Simulation summary

half-Heusler MnNiSb (F-43m, cubic) by AM05 => longitudinal speed of sound 5.04 km/s, transverse speed of sound 2.65 km/s, Debye temperature 347 K; vs experimental value: Debye temperature = 312 K (bulk value, inelastic neutron scattering)
AlB2-type HfB2 by B3LYP => volume 10.1 Å³ per atom; vs experimental value: volume = 9.90 Å³/atom (diffraction)
CsCdInTe3 (C2/c, monoclinic) by LAK => formation energy -0.84 eV per atom
LaRu4P12 (Im-3) by MS2 => lattice constant a 8.059 Å; vs experimental value: a = 8.056 Å (filled skutterudite, Sn flux grown)